First-principles data

formula	space group	theory	remark	volume [Å^3/atom]	experiment
HfSeTe	P3m1	PBE+D3(BJ)	-	26.4	-
trigonal GeSSe	P3m1, No. 156	PBE+D3(BJ)	-	20.7	-
MgCdZn2O4	Amm2	GGA-PBEsol	-	13.5	-
tetragonal ordered Sn₀.₅Ge₀.₅O₂	I4₁md, No. 109	rigid-ion Morse (force field)	-	10.7	-
HfZrSi2Se2	P4mm	GGA-PBEsol	-	17.9	-
monoclinic ordered Al₀.₈₇₅Ga₀.₁₂₅Te₀.₃₇₅Se₀.₃₇₅S₀.₂₅	Pm, No. 6	PBE+D3(BJ)	-	25.8	-
AgLiSe	F-43m	GGA-PBE	-	20.5	-
monoclinic titanium vanadium cobalt silicide (TiVCo₂Si₂)	P2₁/m, No. 11	GGA-PBE	-	12.6	-
Pt2Pd3	Immm	EAM (force field)	-	14.7	-
orthorhombic ordered Hg₀.₅Cd₀.₅Se₀.₅Te₀.₁₂₅S₀.₃₇₅	Imm2, No. 44	Stillinger-Weber (force field)	-	27.4	-
MnP	Pnma	PET-OMat-S (machine-learned potential)	-	12.1	volume = 12.34 Å³/atom (diffraction)
monoclinic ordered Sb₂S₁.₅Se₀.₅Te	Pm, No. 6	PET-OMat-S+D3(BJ) (machine-learned potential)	-	27.0	-
Th	Fm-3m	GGA-PBEsol	-	30.4	volume = 32.86 Å³/atom (diffraction)
orthorhombic magnesium cadmium zinc sulfide (MgCdZnS₃)	C222₁, No. 20	LDA	-	21.3	-
2H-TaS₂	-	LDA	-	17.8	volume = 19.18 Å³/atom (diffraction)
orthorhombic titanium silicide (TiSi)	Cmmm, No. 65	PET-OMAD-S (machine-learned potential)	-	14.1	-
trigonal ordered Si₀.₅Ge₀.₃₇₅Sn₀.₁₂₅	P3m1, No. 156	GFN1-xTB (tight binding)	-	23.9	-
CsCl-type AlIr	-	GGA-PBEsol	-	13.4	-
monoclinic GaIn₅Se₄S₂	Cm, No. 8	PBE+D3(BJ)	-	27.5	-
monoclinic palladium antimonide (PdSb₂)	C2/c, No. 15	MACE-MPA-0 (machine-learned potential)	-	26.0	PdSb2 (Pa-3): volume = 22.45 Å³/atom (diffraction)
Ba3Al3Si2Ge	R32	GGA-PBE	-	28.2	-
tetragonal ordered Zn₀.₅Cd₀.₅O	P4/mmm, No. 123	r²SCAN+D4	-	11.5	-
cubic ordered Mg₀.₅Hg₀.₅In₂S₄	F4̄3m, No. 216	r²SCAN	-	23.0	-
monoclinic WMo₂ intermetallic	C2/m, No. 12	EAM (force field)	-	15.8	-
Ga4AlB3N4As4	P3m1	PET-OMat-S (machine-learned potential)	-	14.1	-
monoclinic ordered Hf₀.₅Zr₀.₅O₂	Pc, No. 7	SevenNet-0 (machine-learned potential)	-	11.5	-
tetragonal PbTiNb₂Sr₄O₁₂	P4/mmm, No. 123	MACE-MPA-0 (machine-learned potential)	-	14.5	-
In3AlP3Sb	Cm	AM05	-	26.7	-
orthorhombic TiFe₃Co₂ intermetallic	Cmmm, No. 65	GGA-PBE	doubtful	12.1	-
Ta2VC3	Immm	SevenNet-0 (machine-learned potential)	-	10.6	-
Li2MnFeV2O8	C2/m	MACE-MPA-0 (machine-learned potential)	-	11.9	-
trigonal Ga₂InP₂Sb	P3m1, No. 156	PET-OMAD-S (machine-learned potential)	-	24.3	-